PBEsol gives a (110) thin film of La2Sc (~10 Å thick, outermost La replaced by Ag) an electron work function of 3.6 eV.

PBEsol gives a (100)-oriented NbSbSi surface (space group P4/nmm, #129) (slab thickness = 9.1 Å) an electron work function of 4.4 eV.

HSE03 gives the (100) surface of AuAg4Al (space group Cmmm) (7.8 Å film) an electron work function of 4.3 eV.

vdW-DF3-opt2 predicts that a (110)-oriented AuCaZn3 surface (space group Cmcm, #63) (slab thickness = 10.2 Å) has an electron work function of 3.9 eV.

mBEEF gives a (110)-oriented AgCaLaMg surface (space group P4mm, #99) (slab thickness = 8.0 Å) an electron work function of 3.1 eV.

r2SCAN predicts that a (100) thin film of Pd4Si4Sr (~8 Å thick, indexed on the ordered crystal's axes) has an electron work function of 4.1 eV.

r2SCAN gives a (100)-oriented MoO4Zr surface (space group Cmmm, #65) (slab thickness = 13.4 Å) an electron work function of 5.1 eV.

PBEsol predicts that a (110)-oriented MgPt2Y surface (space group P4/mmm, #123) (slab thickness = 7.3 Å) has an electron work function of 3.9 eV.

r²SCAN+rVV10 gives a (010)-oriented Co2CuF8Sr surface (space group Cmmm, #65) (slab thickness = 3.6 Å) (remark: doubtful: the run may have ended in a false, metastable or unconverged electronic or spin state) an electron work function of 5.3 eV.

PBEsol predicts that a (100)-oriented Ir5Ru4V4 surface (space group I4/m, #87) (slab thickness = 4.8 Å) has an electron work function of 4.6 eV.

vdW-DF-C09 predicts that a (10-10)-oriented Ag3LaZn2 surface (space group P6_3/mmc, #194) (slab thickness = 7.9 Å) (remark: doubtful: the cells may differ in a second way, such as a distortion that only some of them made, so their differences needn't come from the stated change) has an electron work function of 3.8 eV.

rev-vdW-DF2 gives a (100)-oriented In5Pt surface (space group I4/mcm, #140) (slab thickness = 3.5 Å) an electron work function of 4.2 eV.

HISS gives a (100)-oriented BaRh2Zn2 surface (space group I4/mmm, #139) (slab thickness = 11.2 Å) an electron work function of 3.5 eV.

BLYP gives the (110) surface of TaAu2Cu (space group P4/mmm) (8.2 Å film) an electron work function of 4.0 eV.

HISS predicts that a (10-10)-oriented Cu2Nb surface (space group P6/mmm, #191) (slab thickness = 11.0 Å) has an electron work function of 5.2 eV.

r²SCAN+rVV10 gives a (111)-oriented L12 Fe3Ge surface (slab thickness = 8.3 Å) an electron work function of 4.7 eV.

r2SCAN predicts that a (100)-oriented Ni2P2Tm surface (space group I4/mmm, #139) (slab thickness = 3.8 Å) has an electron work function of 3.9 eV.

r2SCAN predicts that a (10-10)-oriented AuRh4Ti3 surface (space group R-3m, #166) (slab thickness = 6.3 Å) has an electron work function of 4.1 eV.

HSE06 predicts that a (100) thin film of Au2PdSn6 (roughly 10 angstroms thick, using the ordered phase's crystallographic axes, outermost tin atoms replaced by germanium) has an electron work function of 4.6 eV.

rVV10 gives an isolated sheet of 2H-Se2V (space group P6_3/mmc, #194) (2-layer slab) an electron work function of 5.5 eV. Experimentally, Se2V (P-3m1) has a work function of 5 eV (film, 1 layer, 300 K, synchrotron photoemission).

PBEsol gives a (100)-oriented Ag3Pd surface (space group Pmmn, #59) (slab thickness = 11.6 Å) an electron work function of 4.7 eV.

HSE06 gives a (110)-oriented SnZr8 surface (space group I4/mmm, #139) (slab thickness = 6.8 Å) an electron work function of 3.8 eV.

HSE06 predicts that the (110) surface of Cu2AlTeSe2 (space group Cmc21) (11.9 Å film) has an electron work function of 5.6 eV.

MS-B86bl gives a (001)-oriented Hf4N4Sc surface (space group I4/m, #87) (slab thickness = 9.0 Å) an electron work function of 2.3 eV.

r2SCAN predicts that Y substituting for Am in a sheet of AmBrO (dopant: Y, 12.5%) (remark: doubtful) has an electron work function of 5.3 eV.

PBEsol predicts that a (001)-oriented Ag4Cu3 surface (space group C2/m, #12) (slab thickness = 15.1 Å) has an electron work function of 4.3 eV.

HSE12 predicts that the (100) surface of CaZnGa3 (space group I-4m2) (6.2 Å film) has an electron work function of 4.0 eV.

r2SCAN predicts that a (100) film of MgScZr (about 8 Å thick, with Al for the outermost Mg) has an electron work function of 3.3 eV.

HSE06 gives a (100)-oriented CuGe2MnSr surface (space group I-4m2, #119) (slab thickness = 4.2 Å) an electron work function of 3.1 eV.

WC gives a (11-20)-oriented FeO2Pt surface (space group R-3m, #166) (slab thickness = 4.2 Å) an electron work function of 4.5 eV.

PBEsol gives a (100)-oriented AlGa2Ta surface (space group I4/mmm, #139) (slab thickness = 11.4 Å) an electron work function of 4.3 eV.

optB88-vdW predicts that a (110) thin film of Al2NiTa (roughly 8 angstroms thick, using the ordered phase's crystallographic axes, outermost aluminum atoms replaced by gallium) has an electron work function of 4.5 eV.